rVV10 run on B2 HfRu (Pm-3m) finished: average volume per atom = 17 Å³/atom; vs experiment: volume 16.77 Å³/atom (diffraction)
PET-OMATPES (a learned potential that was trained on r²SCAN), at its own relaxed structure and not DFT's run on cementite (Fe₃C) (Pnma, No. 62) finished: E_f = 0.1 eV atom⁻¹; vs experiment: formation enthalpy 25.1 kJ/mol (298 K)
r²SCAN+D4 run on CsB₃O₅ (P2₁2₁2₁, No. 19) finished: length of lattice vector a = 6.190 Å, lattice constant b = 8.498 Å, lattice parameter c = 9.171 Å; vs experiment: a = 6.213, b = 8.521, c = 9.17 Å (diffraction, on the paper's own axes)
r²SCAN+D3 run on antifluorite K₂Se finished: E_f = -1.3 eV atom⁻¹; vs experiment: formation enthalpy -373 kJ/mol (CaF2 structure (C1), 298 K)
r²SCAN+D3 run on RbCu2VS4 (Ama2) finished: E_f = -1.0 eV atom⁻¹
SCAN run on In (I4/mmm, No. 139) finished: bulk modulus B_0 = 41 GPa; vs experiment: bulk modulus 41.9 GPa
DFT-PBEsol run on rhombohedral perovskite CsGeBr₃ finished: calculated minimum direct energy gap = 0.63 eV
r²SCANh run on C11b WSi₂ finished: bulk modulus B_0 = 243 GPa; vs experiment: bulk modulus 222 GPa
DFT-PBE run on antifluorite Na₂Se (Fm3̄m, No. 225) finished: length of lattice vector a = 6.852 Å; vs experiment: a = 6.82 Å (CaF2 type)
vdW-DF-cx run on LiEuPSe₄ (Ama2, No. 40) finished: E_f = -0.9 eV atom⁻¹
HSE06, corrected for spin-orbit coupling run on alpha-SnSe (Pnma) finished: E_f = -0.4 eV atom⁻¹; vs experiment: formation enthalpy -88.6 kJ/mol
DFT-HSE06 run on rock-salt SrSe finished: average volume per atom = 31 Å³/atom; vs experiment: volume 30.23 Å³/atom (diffraction)